[DFT (LDA)] Cd2SnZnO4 in Amm2, orthorhombic, at 8 GPa: calculated band gap = 0.15 eV
[DFT-PBEsol] rock-salt AgF in Fm-3m, cubic: volume = 14.6 Å³ per atom [experimental value: volume = 14.89 Å³/atom (diffraction)]
[DFT-PBEsol] Ba3SrNb2O9 in P-3m1, trigonal: lattice constant a = 5.915 Å, lattice constant c = 7.660 Å, density = 5.934 g/cm³, mean distance to the nearest neighbour = 2.163 Å, shortest distance from Sr to its first shell of neighbours = 2.382 Å, longest distance from Sr to its first shell of neighbours = 2.382 Å
[hybrid DFT (HSE06)] H4MnO2Br2 in C2/m, +3% uniaxial strain along [010], other dimensions held (remark: not the ground state): calculated band gap = 4.40 eV
[PBE+U] KNaCrF6 in P63mc, hexagonal: largest spin moment on one atom = 2.000 μB
[DFT-PBE] PdRuSi2 in P21/m, monoclinic, (001) biaxial strain, ε = -1%: energy relative to the unstrained cell = 2.885 meV/atom, mean in-plane stress, positive in tension = -3.137 GPa
[DFT-PBEsol] ordered Ta0.5Nb1.5Mo in P-3m1, trigonal: lattice constant a = 4.566 Å, lattice constant c = 5.532 Å, density = 10.83 g/cm³, mean distance to the nearest neighbour = 2.753 Å, shortest distance from Nb to its first shell of neighbours = 2.747 Å, longest distance from Nb to its first shell of neighbours = 2.805 Å
[DFT (r2SCAN)] ordered Ga0.75Al0.25N in Amm2, orthorhombic: mean electron effective mass = 0.21 electron masses
[DFT-PBE] KLaZrTiO6 in P2/m, monoclinic: volume = 13.3 Å³ per atom
[DFT (r2SCAN)] HGaO2 in Pnnm, orthorhombic: energy relative to the Pmn21 structure = 13.26 meV/atom
[SevenNet-l3i5 (machine-learned potential)] Ba3Cr2O8 in R-3m, rhombohedral: volume = 16.4 Å³ per atom [experimental value: volume = 15.68 Å³/atom (296 K, diffraction)]
[DFT-PBE] cubic BaTiO3: volume = 13.1 Å³ per atom [experimental value: volume = 12.89 Å³/atom (diffraction)]